First-principles data

formula	symmetry	system	theory	bulk modulus B [GPa]	experiment
YLaRu<sub>2</sub>Sn<sub>2</sub>	P4mm	-	PBEsol	81	-
Ca<sub>2</sub>GeAl	Cmcm	-	PET-OMAD-S (machine-learned potential)	47	-
magnesite (MgCO3)	R-3c	at 15 GPa	r2SCAN	188	MgCO3 (calcite structure, R-3c): bulk modulus = 107 GPa (powder, 300 K, high-pressure energy-dispersive XRD)
NaK<sub>2</sub>AgO<sub>2</sub>	I4/mmm	-	PBEsol	35	-
Y<sub>2</sub>SiTe	P4/mmm	-	PET-OMAD-S (machine-learned potential)	65	-
CuIn<sub>2</sub>AsTe<sub>2</sub>	I-4m2	-	PBEsol	52	-
BaSrCa<sub>2</sub>Bi<sub>2</sub>O	I4mm	-	BLYP	31	-
Hf<sub>3</sub>Pd<sub>3</sub>Cu<sub>2</sub>AuIn<sub>3</sub>	Imm2	-	PBEsol	152	-